First-principles data

rev-vdW-DF2 run on Pb2CGe [P3m1], at 4 GPa finished: lattice constant a = 3.532 Å, lattice constant c = 25.02 Å, density = 9.193 g/cm³, mean distance to the nearest neighbour = 2.519 Å, shortest distance from Ge to its first shell of neighbours = 2.765 Å, longest distance from Ge to its first shell of neighbours = 3.113 Å
DFT-PBEsol run on K4PbI6 [Pbam], +2% uniaxial strain along [001] finished: lattice constant a = 9.877 Å, lattice constant b = 19.83 Å, lattice constant c = 4.600 Å, density = 4.146 g/cm³, mean distance to the nearest neighbour = 3.353 Å, shortest distance from Pb to its first shell of neighbours = 3.215 Å
DFT-PBE run on ordered Sn0.5Si0.5O2 [No. 65], +0.75% biaxial strain in the (001) plane finished: lattice constant a = 6.375 Å, lattice constant b = 6.555 Å, lattice constant c = 2.965 Å, density = 5.651 g/cm³, mean distance to the nearest neighbour = 1.861 Å, shortest distance from Sn to its first shell of neighbours = 2.037 Å
DFT-PBE run on SrCaRuO4 [No. 107] finished: lattice constant a = 3.848 Å, lattice constant c = 12.61 Å, density = 5.209 g/cm³, mean distance to the nearest neighbour = 2.089 Å
DFT-PBE run on trirutile MgSb2O6, +1.5% biaxial strain in the (001) plane finished: lattice constant a = 4.798 Å, lattice constant c = 9.304 Å, density = 5.640 g/cm³, mean distance to the nearest neighbour = 2.019 Å, shortest distance from Sb to its first shell of neighbours = 2.006 Å, longest distance from Sb to its first shell of neighbours = 2.050 Å; vs lab value: unstrained MgSb2O6 (bystromite (tetragonal), P42/mnm): a = 4.653, c = 9.238 Å (300 K, powder XRD full-profile refinement); unstrained MgSb2O6 (bystromite, P42/mnm): density 5.7 g/cm³ (natural mineral)
DFT-PBEsol run on Ba3SrTa2O9 [P-3m1], +0.8% biaxial strain in the (11-20) plane finished: lattice constant a = 5.936 Å, lattice constant c = 7.682 Å, density = 7.171 g/cm³, mean distance to the nearest neighbour = 2.167 Å, shortest distance from Sr to its first shell of neighbours = 2.382 Å, longest distance from Sr to its first shell of neighbours = 2.400 Å; vs lab value: unstrained Ba3SrTa2O9 (P-3m1): a = 5.95, c = 7.47 Å (powder)
DFT (LDA) run on defect chalcopyrite ZnIn2Te4 finished: lattice constant a = 6.040 Å, lattice constant c = 12.18 Å, density = 6.022 g/cm³, mean distance to the nearest neighbour = 2.670 Å, shortest distance from Zn to its first shell of neighbours = 2.623 Å, longest distance from Zn to its first shell of neighbours = 2.623 Å; vs lab value: a = 6.122, c = 12.24 Å (defect chalcopyrite, 298 K), density 5.83 g/cm³ (defect chalcopyrite)
DFT-PBE run on MgZn2O3 [No. 8] finished: lattice constant a = 11.94 Å, lattice constant b = 3.298 Å, lattice constant c = 7.745 Å, density = 4.561 g/cm³, mean distance to the nearest neighbour = 1.994 Å, β of the conventional cell = 104.2 °